compound, space group, method, result, experiment
ordered Sn0.125Si0.875C, "F-43m, no. 216", GFN1-xTB (tight binding), polycrystalline Poisson's ratio ν (Hill average) 0.236; empirically estimated Vickers hardness 19.14 GPa; polycrystalline longitudinal sound velocity 9.924 km s⁻¹; polycrystalline shear wave velocity 5.835 km s⁻¹; ΘD (elastic) 853.8 K, -
La3ScO, "Pm-3m, no. 221", LDA, polycrystalline Poisson's ratio ν (Hill average) 0.273; polycrystalline longitudinal sound velocity 4.250 km s⁻¹; polycrystalline shear wave velocity 2.376 km s⁻¹; ΘD (elastic) 270.3 K, -
Zr2HfN, "Immm, no. 71", PBEsol, polycrystalline Poisson's ratio ν (Hill average) 0.334; polycrystalline longitudinal sound velocity 4.978 km s⁻¹; polycrystalline shear wave velocity 2.487 km s⁻¹; ΘD (elastic) 319.2 K, -
Pt, "Fm-3m, no. 225", PBEsol, polycrystalline Poisson's ratio ν (Hill average) 0.394; polycrystalline longitudinal sound velocity 4.187 km s⁻¹; polycrystalline shear wave velocity 1.750 km s⁻¹; ΘD (elastic) 238.9 K, "Poisson's ratio 0.39 (298 K), longitudinal speed of sound 4.075 km/s (298 K), transverse speed of sound 1690 m/s (fcc), Debye temperature 230 K (approximate value)"